According to DFT-r2SCAN, the (331) surface of cubic TaMnCo2 (Fm-3m, #225) has a work function Φ of 4.5 eV.
According to DFT-r2SCAN, the (20-1) surface of monoclinic Y4RhSn4 (C2/m, #12) has a work function Φ of 3.0 eV.
At the r²SCAN+rVV10 level, the (0001) surface of RbAlTi2N4 (R-3m) shows a work function Φ of 2.2 eV.
According to DFT-r2SCAN, the (211) surface of cubic Laves phase YRh2 has a work function Φ of 3.8 eV.
According to DFT-r2SCAN, the (20-21) surface of hexagonal BaPd (P6_3/mmc, #194) has a work function Φ of 2.2 eV.
According to DFT-r2SCAN, the (112) surface of tetragonal MgAu2 (I4/mmm, #139) has a work function Φ of 4.2 eV.
According to DFT-r2SCAN, the (100) surface of tetragonal ScHfN2 (I4_1/amd, #141) has a work function Φ of 1.8 eV.
At the DFT-r2SCAN level, the (0001) surface of hexagonal BaPtSb (P-6m2, #187) shows a work function Φ of 1.4 eV.
At the DFT-r2SCAN level, the (0001) surface of hexagonal LuPtAs (P-6m2, #187) shows a work function Φ of 2.5 eV.
According to r²SCAN+rVV10, the (10-10) surface of SnTe (P63/mmc) has a work function Φ of 4.1 eV. In experiments on SnTe (Fm-3m), the work function is 5.1 eV (8e+20 carriers per cm³, p-type, from Al-Al2O3-SnTe junction, tunnelling).
According to DFT-r2SCAN, the (10-17) surface of Y4HfN5 (R-3m) has a work function Φ of 2.4 eV.
At the r²SCAN+D4 level, the (001) surface of monoclinic LaTe3 (P2_1/m, #11) shows a work function Φ of 5.7 eV. In experiments on LaTe3 (Cmcm), the work function is 4.7 eV (film, 20 nm, (010) face, Kelvin probe force microscopy immediately after exfoliation).
At the DFT-PBEsol level, the (001) surface of Ti2Al5Ge (Cmmm) shows a work function Φ of 4.1 eV.
According to DFT-r2SCAN, the (01-18) surface of SrZr3C2N2 (R-3m) has a work function Φ of 2.9 eV.
According to DFT-r2SCAN, the (10-1) surface of monoclinic CoCu4Ge (P2_1/m, #11) has a work function Φ of 4.5 eV.
At the r²SCAN+rVV10 level, the (001) surface of tetragonal LaB2C2 (P4/mbm, #127) shows a work function Φ of 2.6 eV.